Calculated properties

LDA gives InGaSeTe (space group Cm, monoclinic) (remark: doubtful: the gap is so narrow that the bands may be crossed or inverted) a computed band gap E$_g$ of 0.07 eV.
LDA predicts that a free-standing 2D crystal of bulk Janus 3R-MoSSe (1 layer) has a computed band gap E$_g$ of 1.68 eV. Experimentally, MoSSe (P3m1) has an optical gap of 1.68 eV (film, 1 layer, photoluminescence).
HSE06 predicts that a (11$\bar{2}$0) slab of Sn$_3$SeTe$_2$ (space group P$\bar{3}$m1, trigonal) (6.7 Å film) has a computed band gap E$_g$ of 0.00 eV.
PBE+D3 predicts that rock-salt ZnO has a computed band gap E$_g$ of 0.75 eV. Experiment gives ZnO (adamantine, P63mc) a band gap of 3.3 eV (300 K).
GGA-PBEsol gives a (10$\bar{1}$0) slab of Ti$_2$NCl (space group P$\bar{3}$m1, trigonal) (7.9 Å film) a computed band gap E$_g$ of 0.00 eV.
HSE06 gives ZrSnS4 (space group P2/m) a computed band gap E$_g$ of 0.76 eV.
HSE03 predicts that a (001)-cut slab of CsI (about 8 Å thick) has a computed band gap E$_g$ of 4.70 eV.
r²SCAN+rVV10 gives Ti$_4$TaNb$_2$Al$_9$ (space group Pmmm, orthorhombic) a computed band gap E$_g$ of 0.00 eV.